First-principles data

| Formula | Space group | Case | Method | Remark | Result | experimental value |
|---|---|---|---|---|---|---|
| VNiF | R3m | - | PET-OMAD-S (machine-learned potential) | - | elastic constant C44 68.87 GPa; Poisson's ratio (Hill average) 0.326; longitudinal speed of sound in a polycrystal 6.414 km/s; transverse speed of sound in a polycrystal 3.260 km/s; elastic Debye temperature 490.8 K | - |
| SrN<sub>2</sub> (strontium pernitride) | I4/mmm | (100) surface plane, 13.5 Å slab | DFT (PBE) | - | density of states within about 0.2 eV of the Fermi level 0.622 states/eV per atom | - |
| ScLiSn | F-43m | neutral Sc-on-Sn antisite, 24-atom cell | DFT (PBE) | - | mean outward shift of the defect site's first shell of neighbours 0.090 Å; largest shift of a host atom 0.103 Å | - |
| 2H-tungsten(IV) telluride | - | sheet, 2 ML | optB86b-vdW | - | cleavage energy 0.42 J/m² | - |
| AlBN<sub>2</sub> | P3m1 | (11-20) surface plane, 8.6 Å slab | WC | - | electron affinity 2.42 eV | - |
| LaTaO<sub>4</sub> (lanthanum orthotantalate) | Cmc2<sub>1</sub> | (010) surface plane, 15.0 Å slab | DFT (PBE) | - | ionization potential 6.14 eV | - |
| α-trisilicon tetranitride | - | neutral N-site vacancy (site 4 of 4), supercell size: 28 atoms | DFT (LDA) | - | calculated widest gap near the Fermi level 2.940 eV; calculated gap between filled and empty levels 0.000 eV | undoped Si3N4 (P31c): optical gap 5.6 eV (powder, diffuse reflectance edge) |
| rutile-type osmium(IV) oxide | - | N dopant on an O site, 1-in-16 replacement | MACE-MPA-0 (machine-learned potential) | doubtful: it relaxed to a cell whose proportions differ from the given one's by over 8% | substitution energy 2.54 eV | - |
| fcc cobalt metal | - | (110) surface plane, 6.2 Å slab | DFT (PBE) | - | work function 4.50 eV | Co (fcc, Fm-3m): work function 5 eV |
| Ca<sub>2</sub>Au<sub>2</sub>Pb | P4/mbm | (100) surface plane, 3.9 Å slab | PBE+D3 | doubtful: it includes the strain energy of another functional's geometry | surface energy 1.10 J/m² | - |
| NiCuSi | F-43m | - | DFT (r2SCAN) | - | density of states within about 0.4 eV of the Fermi level 0.457 states/eV per atom | - |
| Cr3S4-type tricobalt tetraselenide | - | (001) surface plane, 5.3 Å slab | DFT (PBEsol) | - | mean distance to the nearest neighbour 2.183 Å; distance between the film's outermost nuclei 4.434 Å; shortest distance between two atoms 2.142 Å | - |
| ZrSiTe (zirconium silicon telluride) | P4/nmm | neutral interstitial B, 24-atom cell, chemical potentials of the pure elements | DFT (PBEsol) | - | defect formation energy 2.17 eV | - |
| Ta2Nb3CN4 | Cm | neutral Nb vacancy (next to 2 C and 4 N), 30-atom cell | DFT (PBEsol) | - | density of states within about 0.4 eV of the Fermi level 0.300 states/eV per atom | - |
| ordered Sb<sub>2</sub>Se<sub>0.5</sub>Te<sub>2.5</sub> | P-1 | - | PET-OMAD-S+D3(BJ) (machine-learned potential) | - | volume 28.8 Å³ per atom | - |
| ordered Sr<sub>0.5</sub>Ca<sub>0.5</sub>CuO<sub>2</sub> | P4/mmm | neutral Ca-on-Sr antisite, 32-atom cell, chemical potentials of the pure elements | DFT (PBE) | - | defect formation energy -0.15 eV | - |
| LiBO2 | P21/c | Cl substituting for O (4-fold site), 1 in 16 | DFT (r2SCAN) | - | substitution energy 5.02 eV | - |
| LiCuHf<sub>2</sub>Se<sub>5</sub> | Cmcm | sheet, 1-layer-thick film | DFT (PBEsol) | - | electron affinity 4.28 eV | - |
| NiCu<sub>6</sub> | C2/m | (001) surface plane, 7.6 Å slab | DFT (r2SCAN) | - | work function 4.52 eV | - |
| Au<sub>5</sub>CuSn<sub>6</sub> | P-3m1 | neutral Au-site vacancy (site 3 of 3), supercell size: 36 atoms | DFT (r2SCAN) | doubtful | density of states within about 0.4 eV of the Fermi level 0.329 states/eV per atom | - |
| Al<sub>3</sub>BP<sub>4</sub> | P-43m | - | DFT (PBE) | - | volume 18.3 Å³ per atom | - |
| rhombohedral tetraaluminium tricarbide | - | neutral C-site vacancy (6-fold site), Al-rich chemical potentials, 49 atoms per supercell, biaxial ε<sub>∥</sub> = +1.5% in (0001) | WC | doubtful: it includes the strain energy of another functional's geometry | defect formation energy 2.40 eV | - |
| GeSb<sub>2</sub>Se<sub>4</sub> | R3m | sheet, 1-layer-thick film | hybrid DFT (HSE06) | - | calculated band gap 0.30 eV | - |
| RhCo<sub>2</sub>Ni | Pmm2 | - | DFT (PBE) | - | lattice constant a 2.593 Å; lattice constant b 4.124 Å; lattice constant c 4.448 Å | - |